Simulation summary

formula & space group & case & theory & remark & result & measured \\
\hline
Ni7 Zr2 & C2/m, #12 & - & DFT-r2SCAN & - & ΔH$_{f}$ -0.41 eV/atom & formation enthalpy -365.4 kJ/mol (298 K, direct synthesis calorimetry) \\
Cd1 I4 Pb1 & C2/m, #12 & - & PET-OMat-S+D3(BJ) (machine-learned potential) & - & bulk modulus B$_{0}$ 15 GPa & - \\
Cd4 Te7 Zn3 & R3m, #160 & thallium at the cadmium position (site 1 of 4), 1 of 12 replaced & DFT-PBEsol & doubtful & net spin magnetisation per cell 0.333 Bohr magnetons; highest spin moment of any atom 0.057 Bohr magnetons & - \\
B2 Ba2 Mg1 S6 & C2/m, #12 & - & DFT (LDA) & - & m$_{e}$* 0.68 m0 & - \\
Cd1 Mg5 O6 & Cm, #8 & - & MACE-MPA-0+D3(BJ) (machine-learned potential) & - & ΔH$_{f}$ -2.54 eV/atom & - \\
Ag3 Hg2 In3 Se2 Te6 & P1, #1 & - & DFT-r2SCAN & - & mixing enthalpy with respect to P-4 Ag$_{3}$Hg$_{2}$In$_{3}$Te$_{8}$ and P-4 Ag$_{3}$Hg$_{2}$In$_{3}$Se$_{8}$ 8.554 meV per atom & - \\
Al1 Mo2 W1 & Fm-3m, #225 & neutral molybdenum on the aluminum site, 32-atom cell, chemical potentials of the pure elements & DFT-PBEsol & - & E$_{f}$ -0.33 eV & - \\
C3 Hf1 Mo1 Ta2 & R3m, #160 & lead at the tantalum position (site 1 of 2), 1 of 8 replaced & OFR2 & - & DOS within ~0.4 eV of E$_{F}$ 0.256 states/eV per atom & - \\
Mn3 Pt1 Rh2 & P-3m1, #164 & (10-10) slab, slab thickness = 7.4 Å & DFT-PBEsol & - & surface energy γ 2.36 J m-2 & - \\
UCu2P2O10 & C2/m & Se substituting for O (site 4 of 4), 1 in 20 & DFT-r2SCAN & - & net spin magnetisation per cell 0.000 Bohr magnetons; highest spin moment of any atom 0.709 Bohr magnetons & - \\
Al3 As1 P1 Sb1 & C222$_{1}$, #20 & gallium at the aluminum position (next to 2 P and 2 Sb), 1 of 12 replaced & DFT-HSE06 & - & theoretical widest gap in the density of states around E$_{F}$ 1.848 eV; theoretical E$_{gap}$ (HOMO-LUMO) 1.848 eV & - \\
Br2 Cl4 Cs1 K1 Mn1 & I-4m2, #119 & - & MACE-MPA-0 (machine-learned potential) & - & average volume per atom 31.7 Å³/atom & - \\